Simulation summary

formula  space group  method  volume [Å³/atom]  measured
Ag₃AsO₄  P4̄3n  r²SCAN  14.5  volume = 14.31 Å³/atom (diffraction)
CaHgSn  P6₃mc  r²SCAN  26.3  -
AgSbSe₂  Fd3̄m  r2SCAN+rVV10  23.5  -
Cs₂Se₃  Cmc2₁  r²SCAN  39.1  volume = 37.86 Å³/atom (diffraction)
Ca3Mg3Te2O12  R3  r²SCAN  11.6  -
LiHF2  R-3m  vdW-DF-cx  8.7  -
vacancy-ordered double perovskite Cl₆Cs₂Hf  -  r2SCAN+rVV10  30.3  -
MoSe₂  C2/m  HSE06+D3  19.1  -
AgInN₂Sr₆  P6̄m2  r²SCAN  30.6  -
AsGa₄P₂Sb  I4̄  HSE  22.9  -
NbReSi  P6̄2m  GGA-PBEsol  14.7  -
CaB3C3  P-62m  r2SCAN+rVV10  11.9  -